First-principles data

| formula | space group | system | method | remark | volume [Å³/atom] | measured |
|---|---|---|---|---|---|---|
| orthorhombic TaFeSi | Pnma, no. 62 | - | GGA-PBE | - | 13.4 | - |
| orthorhombic GaAlPBi | Pmm2, no. 25 | - | PET-OMat-S (machine-learned potential) | - | 26.6 | - |
| LaYLuScO6 | R3 | - | GGA-PBE | - | 16.2 | - |
| CoPdSi2 | P21 | - | GGA-PBEsol | - | 12.2 | - |
| rhombohedral TlBi | R-3m, no. 166 | - | GGA-PBEsol | - | 29.8 | - |
| orthorhombic ordered Mg0.4Zn0.6O | Imm2, no. 44 | - | DFT-LDA | - | 11.5 | - |
| CuTaS3 | Pnma | +0.5% biaxial strain in the (001) plane | r²SCAN | - | 20.0 | unstrained CuTaS3 (Pnma): volume 19.80 Å³/atom (diffraction) |
| orthorhombic Mn2CoAuP2 | Pmn2_1, no. 31 | - | GGA-PBE | - | 13.8 | - |
| zinc-blende GaAs | F-43m | -0.75% biaxial strain in the (001) plane | Tersoff (force field) | - | 22.4 | unstrained GaAs (F-43m): volume 22.59 Å³/atom (diffraction) |
| rhombohedral Sc5N4P | R-3m, no. 166 | (11-20) biaxial strain, ε = +1.5% | MACE-MPA-0 (machine-learned potential) | - | 13.0 | - |
| orthorhombic CaS3 | Pmm2, no. 25 | - | LAK | doubtful: the k-mesh, or the interpolation on it, may be too coarse | 22.1 | - |
| PbBi2Te4 | I-4m2 | - | GFN1-xTB (tight binding) | - | 32.3 | - |